La$_3$Ni$_2$Si$_3$ [Cmcm]
functional: r²SCAN
bulk modulus: 81 GPa

lithium manganese silicate [Pmn2$_1$]
functional: r2SCAN+U
electron mass (along a): 0.49 m_e
electron mass (along c): 0.50 m_e
electron mass (along b): 0.53 m_e

Ge$_2$PtSc$_2$ [C2/m]
functional: r²SCAN
plasma frequency: 2.87 eV
rms Fermi velocity: 2.96 ×10⁵ m/s
resistivity times mean free path: 20.4 ×10⁻¹⁶ Ω m²
lowest plasma frequency: 2.47 eV
highest plasma frequency: 3.26 eV
resistivity times mean free path along best axis: 15.3 ×10⁻¹⁶ Ω m²

lintisite (Na$_3$LiTi$_2$Si$_4$O$_{14}$·2H$_2$O)
functional: r2SCAN shifted to the HSE06 gap
onset of direct absorption at 1 per μm: 5.42 eV
calculated onset above band gap: 0.01 eV
onset of direct absorption at 10 per μm: 5.43 eV
direct absorption at 589 nm: 0.00 per μm
efficiency of an ideal solar cell 0.5 μm thick by direct absorption: 0.0 %

titanium monotelluride [P-6m2]
functional: r²SCAN
absorption of a small sphere in water (400 to 700 nm): 12 μm²/μm³
absorption of a small sphere in water (700 to 1350 nm): 5.1 μm²/μm³

CrMn$_5$Ru$_2$ [C2]
functional: r²SCAN
nearest neighbours (Cr–Mn): 2.56 Å
nearest neighbours (Mn–Mn): 2.58 Å
nearest neighbours (Mn–Ru): 2.60 Å

ordered VW$_{0.2}$Mo$_{0.8}$ [P4/mmm]
functional: r²SCAN
resistivity times mean free path along worst axis: 7.98 ×10⁻¹⁶ Ω m²

AlCo$_3$U$_2$ [P6$_3$/mmc]
functional: r²SCAN
elastic constant (C11): 233 GPa
elastic constant (C12): 64.1 GPa
elastic constant (C13): 111 GPa
elastic constant (C33): 326 GPa
elastic constant (C44): 33.5 GPa

C$_{14}$H$_8$Cd$_3$N$_{10}$S$_6$ [P-1]
functional: r2SCAN+rVV10
elastic constant (C45): -2.8 GPa
elastic constant (C46): 0.4 GPa
elastic constant (C56): -1.9 GPa

TiPdPt6 [P4/mmm]
functional: r²SCAN
formation energy: -0.52 eV/atom

B$_4$CrTm [Pbam]
functional: r²SCAN
remark: 4f moments left out
log moment slope with log volume: 2.23
hydrostatic bulk modulus: 210 GPa

Cs2PoO3 [P321]
functional: r2SCAN+rVV10
distance to the next valence band: 0.03 eV

C$_{10}$H$_{15}$N$_3$OS [P-1]
functional: r2SCAN+rVV10
mean electron effective mass: 5.80 m_e

AgBa$_2$GaMg$_6$ [R-3m]
functional: r²SCAN
quadrupole coupling size (Mg): 9.17 MHz
highest NQR line (Mg): 2.74 MHz
field gradient Vzz (Ag): -3.70 ×10²¹ V/m²
field gradient's asymmetry (Ag): 0.00
field gradient Vzz (Ga): -0.34 ×10²¹ V/m²
field gradient's asymmetry (Ga): 0.00

Br$_6$InSbTl$_2$ [R3]
functional: r2SCAN+rVV10
mean Bader charge (Tl): 0.71 e
mean Bader charge (In): 0.75 e
mean Bader charge (Sb): 1.41 e
mean Bader charge (Br): -0.60 e

Cs$_2$H$_2$Te [C2/c]
functional: r2SCAN+rVV10
volume: 34.2 Å³/atom

ordered Sr$_{1.5}$Ca$_{1.5}$Ga$_2$ [Amm2]
functional: r²SCAN
calculated band gap: 0.00 eV

KOS$_2$U [P2$_1$/m]
functional: r2SCAN+rVV10
sizes of spin moments (with spin-orbit coupling, U): 0.74 μB

SiTiV [Pnma]
functional: r²SCAN
wavelength (dip in reflectance): 450 nm
reflectance (dip in reflectance): 49 %

silver telluride [P2$_1$2$_1$2$_1$]
functional: r²SCAN
bulk modulus: 51 GPa
experiment: Ag2Te (monoclinic beta-Ag2Te, P21/c): bulk modulus 66.48 GPa (powder, 300 K, high-pressure XRD)

VP3O9 [P212121]
functional: r2SCAN+U
mean Bader charge (V): 2.09 e
mean Bader charge (P): 3.88 e
mean Bader charge (O): -1.53 e

C$_{10}$H$_{14}$CdN$_8$O$_2$ [P-1]
functional: r2SCAN+rVV10
bulk over shear modulus: 2.54
longitudinal sound speed: 3.41 km/s
transverse sound speed: 1.73 km/s
mean sound speed: 1.94 km/s
Debye temperature: 269 K
minimum lattice thermal conductivity: 0.82 W/(m K)

La$_4$Se$_7$Y [Cm]
functional: r2SCAN+rVV10
formation energy: -2.29 eV/atom

MnPt$_6$Zn [P4/mmm]
functional: r²SCAN
mean Bader basin volume (Mn): 9.5 Å³
mean Bader basin volume (Pt): 16.6 Å³
mean Bader basin volume (Zn): 9.8 Å³

Ru$_5$TaZr$_4$ [P4/mmm]
functional: r²SCAN
mean Bader basin volume (Zr): 13.0 Å³
mean Bader basin volume (Ta): 13.9 Å³
mean Bader basin volume (Ru): 20.8 Å³

Al$_6$Ge$_2$Pd [P-62m]
functional: r²SCAN
formation energy: -0.13 eV/atom

Ni2Ru4Pt3 [C2/m]
functional: r²SCAN
nearest neighbours (Ru–Ru): 2.53 Å
nearest neighbours (Ni–Ru): 2.56 Å
nearest neighbours (Ni–Pt): 2.62 Å
nearest neighbours (Ru–Pt): 2.69 Å

Na$_3$O$_7$Si$_2$Tm [P6$_3$]
functional: r²SCAN
mean electron effective mass: 0.52 m_e

Ca3LaPt2 [Pmc21]
functional: r²SCAN
width of hyperbolic range: 0.00 eV
mean interband ε2 from 800 to 2500 nm: 37

Fr2NaGdI6 [Fm-3m]
functional: r2SCAN+rVV10
energy above hull: 2 meV/atom
density: 5.10 g/cm³
formation energy with spin-orbit coupling: -1.646 eV/atom

CaGaGePt$_2$ [P4/nmm]
functional: r²SCAN
states at the Fermi level: 0.41 per eV per atom

C$_6$H$_{11}$NO$_4$ [C2]
functional: r2SCAN+rVV10
electron density of states mass: 3.1 m_e
effective density of conduction states at 300 K: 1.4e+20 per cm³
distance to the next conduction band: 0.09 eV
hole mass: 4.9 m_e
hole density of states mass: 9.7 m_e
effective density of valence states at 300 K: 7.5e+20 per cm³